Simulation summary

According to DFT-r2SCAN, CuAlCr₄S₈ (space group F4̄3m) ((001) biaxial strain, ε = +1.5%) has a highest spin magnetic moment among all atomic sites of 2.771 μB. When unstrained CuAlCr4S8 (F-43m) is measured, the ordered moment is 2.2 μB (for Cr, 2 K, powder neutron diffraction).
According to DFT-r2SCAN, Rb₄CuNiF₈ (space group I4/mcm) has a net spin moment of 0.21 μB per atom.